Calculated properties

YOF [Pnma] / PBE0 / mean atomic volume 12 Å^3/atom [experiment: YOF (R-3m): volume = 13.10 Å³/atom (diffraction)]
Nb$_9$Ga$_4$C$_8$ [R-3m] / DFT-r2SCAN / mean atomic volume 13 Å^3/atom
BiO(NO$_3$) [Aem2] / r2SCAN+rVV10 / mean atomic volume 13 Å^3/atom
Sc$_2$SbSe [Pnma] / DFT-r2SCAN / mean atomic volume 23 Å^3/atom
Li$_2$MnTiO$_4$ [Imma] / r2SCAN+U / mean atomic volume 10 Å^3/atom
Ti$_8$GaGe$_2$As [Pmm2], ISPIN = 1 / DFT-r2SCAN / mean atomic volume 16 Å^3/atom
BiAuO$_2$ [Pnma] / DFT-r2SCAN / mean atomic volume 18 Å^3/atom
Zr$_3$Ge$_2$Sb$_4$ [Pmm2] / DFT-r2SCAN / mean atomic volume 22 Å^3/atom